Calculated properties

* FeCuI₄ (P2/m), ultrathin sheet, 1L nanosheet: DFT (LDA) electronic DOS in a window of about ±0.2 eV centered on the Fermi energy 1.071 states/eV per atom, near-E_F spin polarization -37.36 %, maximum spin magnetic moment on a single atom 3.408 Bohr magnetons
* TaHfSe₂Te₂ (Pm): DFT-PBE electronic DOS in a window of about ±0.2 eV centered on the Fermi energy 0.446 states/eV per atom
* HfZr2N3 (P-3m1): DFT-PBE electronic DOS in a window of about ±0.2 eV centered on the Fermi energy 0.294 states/eV per atom
* TeSe (P4/mmm), (1 1 0) face, 11.6 Å slab: DFT-PBEsol electronic DOS in a window of about ±0.2 eV centered on the Fermi energy 0.515 states/eV per atom
* Fe3Ge (Pm-3m): DFT-PBE electronic DOS in a window of about ±0.2 eV centered on the Fermi energy 0.706 states/eV per atom, near-E_F spin polarization -63.06 %, maximum spin magnetic moment on a single atom 2.140 Bohr magnetons; vs expt.: ordered moment 2.2 μB (for Fe, by magnetisation measurements)
* CrMo₂ (I4/mmm), (1 1 0) face, 8.7 Å slab: rVV10 (remark: doubtful) electronic DOS in a window of about ±0.2 eV centered on the Fermi energy 1.042 states/eV per atom
* CdIr₄ (R3̄m), (101̄1) face, 9.5 Å slab: DFT (LDA) electronic DOS in a window of about ±0.2 eV centered on the Fermi energy 1.131 states/eV per atom
* Ni₃Te₂ (P2₁/m), (0 1 0) face, 5.6 Å slab: DFT-r2SCAN electronic DOS in a window of about ±0.2 eV centered on the Fermi energy 0.779 states/eV per atom
* CoMoTi (Ima2): RPBE electronic DOS in a window of about ±0.2 eV centered on the Fermi energy 1.035 states/eV per atom
* ZrBr (R3̄m), ultrathin sheet, 2L: rev-vdW-DF2 (remark: doubtful) electronic DOS in a window of about ±0.2 eV centered on the Fermi energy 0.180 states/eV per atom
* FeB-type PtY, (0 1 0) face, 9.0 Å slab: DFT-PBEsol electronic DOS in a window of about ±0.2 eV centered on the Fermi energy 0.602 states/eV per atom
* L10 FeNi, (1 1 0) face, 3.5 Å slab: DFT-PBEsol electronic DOS in a window of about ±0.2 eV centered on the Fermi energy 0.984 states/eV per atom, near-E_F spin polarization -65.17 %, maximum spin magnetic moment on a single atom 2.818 Bohr magnetons
* B2 RuHf: DFT-PBE electronic DOS in a window of about ±0.2 eV centered on the Fermi energy 0.230 states/eV per atom
* PdNiGeSi (Pmm2), (110) surface, 4.7 Å film: DFT-r2SCAN electronic DOS in a window of about ±0.2 eV centered on the Fermi energy 0.305 states/eV per atom
* BiNiPdSb (P3m1), (112̄0) face, 8.3 Å slab: DFT-PBE electronic DOS in a window of about ±0.2 eV centered on the Fermi energy 0.633 states/eV per atom
* CuO (P42/mmc), (101) surface, 10.1 Å film: DFT-PBEsol electronic DOS in a window of about ±0.2 eV centered on the Fermi energy 0.601 states/eV per atom